Calculated properties

[vdW-DF2] Ba2LaTaO6 [R-3, no. 148], biaxially strained by -3% in the (0001) plane: calculated direct band gap = 3.746 eV
[DFT-HSE06] In2Al2PAs3 [R3m], +1.12% shear strain between [1-100] and [11-20]: calculated direct band gap = 1.467 eV, total energy per atom referenced to zero strain = 0.402 meV/atom, shear stress τ = 0.461 GPa
[DFT-r2SCAN] Ca2AuN [R-3m]: calculated direct band gap = 0.913 eV
[HSE06+D3] YSeI [Pmmn, no. 59], biaxially strained by -1% in the (001) plane: calculated direct band gap = 3.103 eV, total energy per atom referenced to zero strain = 1.759 meV/atom, average of the two in-plane principal stresses (tension taken as positive) = -0.790 GPa
[DFT-HSE06] Pb4CdTe5 [R-3m, no. 166]: calculated direct band gap = 1.114 eV
[r²SCAN0] Zn3SSeTe [Imm2, no. 44]: calculated direct band gap = 3.071 eV
[DFT-r2SCAN] Zn4SeTe3 [P-4m2]: calculated direct band gap = 1.615 eV
[DFT-r2SCAN] CaAg2SeTe [P3m1, no. 156]: calculated direct band gap = 0.842 eV
[DFT-PBEsol] Ag3LuBr6 [R3]: calculated direct band gap = 1.801 eV
[DFT-HSE06] BeZn4SSe4 [R3m, no. 160]: calculated direct band gap = 2.716 eV, hole effective mass (harmonic mean over directions) = 0.378 m0, polycrystalline shear modulus in the Voigt-Reuss-Hill approximation = 33.05 GPa, isotropic Young's modulus in the Voigt–Reuss–Hill (VRH) scheme = 85.22 GPa, single-crystal elastic constant C11 = 116.0 GPa, single-crystal elastic constant C12 = 44.65 GPa
[TASK] HfZr2S2Se4 [P3m1, no. 156], +1.5% (0001) biaxial strain, out-of-plane dimension fixed: calculated direct band gap = 1.707 eV
[vdW-DF-cx] Li2AuBr [Fm-3m, no. 225]: calculated direct band gap = 0.286 eV
[DFT-r2SCAN] HfRuAl2 [F-43m, no. 216]: calculated direct band gap = 0.258 eV
[DFT-HSE06] 4H-SiC [P6_3mc, no. 186], biaxially strained by -1% in the (11-20) plane: calculated direct band gap = 4.408 eV [experimental value: unstrained SiC (3C, F-43m): smallest direct gap = 5.8 eV (X5v-X1c critical point transition, assigned with band calculation, reflectivity)]
[B3LYP] KNaMg2Ge4O10F2 [C2/m, no. 12]: calculated direct band gap = 5.438 eV
[LC-ωPBE] zinc-blende AlP [F-43m], +3.6% uniaxial strain along [111], other dimensions held: calculated direct band gap = 8.484 eV [experimental value: unstrained AlP (zincblende, F-43m): smallest direct gap = 3.62 eV (300 K, excitonic gap, photoluminescence)]
[LDA+U] ZnGa2GeN4 [I-42m, no. 121], biaxially strained by +3% in the (001) plane: calculated direct band gap = 1.498 eV [experimental value: unstrained ZnGa2GeN4 (alloy, P63mc): band gap = 3.02 eV]
[r²SCAN0] SrMo2O4 [I41/amd]: calculated direct band gap = 3.841 eV, largest on-site spin moment = 1.903 μ_B
[LC-ωPBE] AgGaSTe [I2_12_12_1, no. 24]: calculated direct band gap = 6.084 eV
[DD-r²SCANH] Na2Li4AsSb [Pmm2, no. 25]: calculated direct band gap = 1.409 eV
[DD-RSH-CAM] Cd2Mg2SeTe3 [R3m, no. 160]: calculated direct band gap = 2.395 eV
[M06-SX] Ag2Al2S3Se [C2]: calculated direct band gap = 3.123 eV
[LAK] chalcopyrite AgInSe2: calculated direct band gap = 0.773 eV [experimental value: band gap = 1.2 eV]
[SCAN0] Rb4PdPtH4 [Cmmm, no. 65]: calculated direct band gap = 2.599 eV
[PBEsol+U+SOC] MgZn3STe3 [R3m, no. 160], in the unit cell of CdZn3STe3: calculated direct band gap = 0.940 eV
[DFT-HSE06] GaAl2As2Bi [I-4m2], on the lattice of GaAl2As2Sb: calculated direct band gap = 1.189 eV
[DFT-PBEsol] Ga2STe2 [Imm2], at 4 GPa: calculated direct band gap = 1.021 eV
[TASK] Mg4ZnS5 [R-3m]: calculated direct band gap = 3.807 eV
[TM] Rb2HfCl4Br2 [I4/m, no. 87]: calculated direct band gap = 3.633 eV
[DFT-HSE06] ScGaAl2N4 [Cmmm, no. 65]: calculated direct band gap = 3.585 eV
[DFT (LDA)] CsRbSrS2O8 [R3m, no. 160]: calculated direct band gap = 5.489 eV
[HISS+SOC] KAuI2 [P63/mmc]: calculated direct band gap = 4.190 eV, hole effective mass (harmonic mean over directions) = 1.186 m0, polycrystalline shear modulus in the Voigt-Reuss-Hill approximation = 1.27 GPa, isotropic Young's modulus in the Voigt–Reuss–Hill (VRH) scheme = 3.60 GPa, single-crystal elastic constant C11 = 7.33 GPa, single-crystal elastic constant C12 = 4.80 GPa